{"compound": "BaLi2Si", "space_group": "Pmmn, No. 59", "system": "(100) face, 9.3-Å-thick slab", "method": "PBE", "⟨dNN⟩ [angstrom]": 2.783, "vertical distance between the film's topmost and bottommost nuclei [angstrom]": 7.093, "shortest interatomic distance [angstrom]": 2.560}
{"compound": "Mg2GeSiN4", "space_group": "Pc", "system": "neutral N vacancy (site 4 of 4), 32-atom cell, from the pure elements", "method": "PBEsol+D3(BJ)", "remark": "doubtful: it includes the strain energy of another functional's geometry", "defect formation energy [eV]": 4.42}
{"compound": "scandium oxide (Sc2O3)", "space_group": "R-3c, No. 167", "method": "rigid-ion Morse (force field)", "VRH shear modulus G [GPa]": 99.21, "Hill Young's modulus EH [GPa]": 256.8, "elastic stiffness constant C11 [GPa]": 339.5, "elastic stiffness constant C12 [GPa]": 149.8, "elastic stiffness constant C13 [GPa]": 146.9, "elastic stiffness constant C33 [GPa]": 306.1, "lab value": "Sc2O3 (Ia-3): shear modulus 90.5 GPa (on a polycrystal), Young's modulus 229 GPa (powder, sonic resonance)"}
{"compound": "ordered In0.5Al0.5Sb0.25P0.25As0.5", "space_group": "Pm, No. 6", "system": "Mg incorporated on the In sublattice (next to 1 As, 1 P and 2 Sb), with 12.5% magnesium", "method": "PBE", "theoretical energy separation between the highest filled and lowest empty states [eV]": 0.000}
{"compound": "Sn2GeSe6", "space_group": "C2/m, No. 12", "system": "neutral Se vacancy defect (next to 2 Ge and 1 Sn), supercell size: 27 atoms", "method": "LDA", "theoretical energy separation between the highest filled and lowest empty states [eV]": 0.000}
{"compound": "PtRh", "space_group": "R-3m, No. 166", "method": "PBEsol", "cell parameter a [angstrom]": 2.728, "unit-cell edge length c [angstrom]": 13.28, "ρ_calc [g/cm^3]": 17.35, "⟨dNN⟩ [angstrom]": 2.716, "shortest interatomic distance [angstrom]": 2.716}
{"compound": "Ga2AlAs3", "space_group": "Imm2", "method": "PET-OMat-S (machine-learned potential)", "formation energy [eV per atom]": -0.38}
{"compound": "ordered InTe0.25Se0.5S0.25", "space_group": "P3m1, No. 156", "system": "As incorporated on the Se sublattice (site 2 of 2), 1 in every 8 substituted", "method": "PBE+D3(BJ)", "substitution energy E_sub [eV]": 1.54}
{"compound": "MoTiN2", "space_group": "P-3m1, No. 164", "system": "(10-10) face, 9.8-Å-thick slab", "method": "PBEsol", "N(E) within ~0.2 eV of EF [states/eV per atom]": 0.447}
{"compound": "AlIn2AsSb2", "space_group": "Imm2, No. 44", "system": "(010) face, 6.6-Å-thick slab", "method": "PET-OMAD-S (machine-learned potential)", "surface formation energy [J/m²]": 0.47}
{"compound": "Pb2Ge2TeSe3", "space_group": "Cm", "method": "LDA", "elastic Debye temperature θD [K]": 187.3}
{"compound": "ordered AlP0.5As0.5", "space_group": "P3m1, No. 156", "system": "(11-20) face, 7.9-Å-thick slab", "method": "HSE06@PBE", "theoretical lowest direct band-gap energy E_dir [eV]": 2.520}